First-principles data

| Compound | Space group | System | observed | Functional | Remark | Result |
|---|---|---|---|---|---|---|
| MgVO3(1 1 1) slab | Cmcm | - | - | r2SCAN | - | adsorption energy of whole H2 in r2SCAN -0.11 eV |
| Zr2Cu | I4/mmm | - | - | r2SCAN+rVV10 | - | net magnetic moment 0.00 μB per atom |
| Zn2BeO3 | Cmc2_1 | - | - | r2SCAN | - | formation energy -2.06 eV per atom |
| NiSe | R-3m | - | - | r2SCAN+rVV10 | - | net magnetic moment 0.00 μB per atom |
| Tl16Hg7MoTe16 | Cm | - | - | r2SCAN+rVV10 | - | density 8.46 g/cm³; energy above competing phases 98 meV/atom; cohesive energy 2.41 eV/atom |
| ScFeSi | Pnma | - | - | PBEsol | - | volume 14.2 Å³ per atom |
| HfTa5Mo6 | Immm | dilute Pd impurity | - | r2SCAN | - | heat of solution of Pd -1.22 eV; heat of solution of Pd at saturation 0.37 eV; change of volume by one atom of Pd -0.5 Å³ |
| hafnon (HfSiO4) | - | - | volume 10.73 Å³/atom (diffraction) | r2SCAN | - | volume 10.8 Å³ per atom |
| AgGeSiP3 | Cm | interstitial F | - | a hydrogen-like model (on r2SCAN's band mass) | a hydrogen-like estimate | defect's acceptor level, above the valence-band top 0.04 eV; defect's deepest level, from the nearer band edge 0.04 eV |
| Pb7Sn8MoTe16(0 2 1) slab | Fmm2 | - | - | r2SCAN+rVV10 | - | surface energy 0.35 J/m² |
| keatite (SiO2) | P4_32_12 | - | SiO2 (quartz, P3121): formation enthalpy -914.4 kJ/mol (298 K) | r2SCAN | - | formation energy -3.01 eV per atom |
| LiSrHf7O16 | P1 | - | - | PBEsol | - | bulk modulus 166 GPa |
| Cu3Au2 | I4/mmm | (112) surface | Cu0.6Au0.4 (alloy): mean surface energy 0.93 J/m² (1123 K) | r2SCAN | - | surface energy 1.32 J/m² |
| Pb3CdNb2O9 | Cm | - | - | r2SCAN | - | electronic permittivity by r2SCAN 5.52 |
| Hf2Ti3Ge4(0 3 1) slab | Pnma | - | - | r2SCAN | - | work function 4.24 eV |
| hexagonal Na3Sb | - | - | - | r2SCANh | - | net magnetic moment 0.00 μB per atom |